alpha-quartz silica in P3₂21 (-0.5% biaxial strain parallel to (0001)) was studied in PBE+D4, where its volume equals 12.5 Å³ per atom. Experiment gives unstrained SiO2 (P3121) a volume of 12.62 Å³/atom (diffraction).
Within PET-OMat-S (machine-learned potential), CuNiF4 in Cmmm (-3% uniaxial strain along [100]) (remark: doubtful: it relaxed to a cell whose proportions differ from the given one's by over 8%) is found to have a volume of 11.4 Å³ per atom.
Within DFT (PBEsol), InGaP2 in P3m1 (-4.5% biaxial strain in the (0001) plane) is found to have a volume of 21.2 Å³ per atom.
Within DFT (PBE), LaPd₂ in P6/mmm (-1% biaxial strain parallel to (0001)) is found to have a volume of 22.7 Å³ per atom.